Computed values

We ran PET-OMAD-S+D3(BJ) (machine-learned potential) on anorpiment (As2S3) (at 1 GPa) and found that its mean atomic volume is 20.4 Å3/atom. Measurements on As2S3 (P-1) at ambient pressure find a volume of 24.42 Å³/atom (diffraction).
When C2H4S2 in #33 is calculated with HSE06+D3, the mean atomic volume is 14.6 Å3/atom.
When VMoB2 in #38 is calculated with mBEEF, the mean atomic volume is 9.6 Å3/atom.
We ran PBEsol on Mg2ZnHgSSe3 in #6 (at 1 GPa) and found that its mean atomic volume is 24.5 Å3/atom.
We ran HSE06 on In2SnN in #194 and found that its mean atomic volume is 19.9 Å3/atom.
We ran MACE-MPA-0 (machine-learned potential) on V5S4 in #87 (+2.4% biaxial strain in the (100) plane) and found that its mean atomic volume is 14.4 Å3/atom. When unstrained V5S4 (I4/m) is measured, the volume is 14.47 Å³/atom (diffraction).
We ran r²SCAN on Ba2Ir4In3Ga in #115 and found that its mean atomic volume is 22.8 Å3/atom.
We ran PBEsol on CaB2GeO6 in #148 and found that its mean atomic volume is 10.0 Å3/atom.
We ran r²SCAN on Sn3Pb3Se5Te in #156 and found that its mean atomic volume is 29.2 Å3/atom.
When Ir2Rh3Ag in #156 is calculated with PET-OMat-S (machine-learned potential), the mean atomic volume is 14.8 Å3/atom.
We ran PET-OMAD-S (machine-learned potential) on Cs3NaTe4 in #71 (+1.6% uniaxial strain along [001]) and found that its mean atomic volume is 46.6 Å3/atom.
When HfTiRh6 in #123 is calculated with PET-MAD-S 1.6 (machine-learned potential), the mean atomic volume is 14.5 Å3/atom.
When HgMn3Se3Te in P3m1 is calculated with r²SCAN (remark: not the ground state), the mean atomic volume is 28.1 Å3/atom.
When ScGeSbS4 in #160 is calculated with vdW-DF-C09, the mean atomic volume is 21.7 Å3/atom.
We ran PBEsol on TaTi5Co2 in P-4m2 and found that its mean atomic volume is 14.5 Å3/atom.
We ran PBEsol on Zr2WTi2C5 in #160 (R3m order with 12% unlike pairs) and found that its mean atomic volume is 11.0 Å3/atom.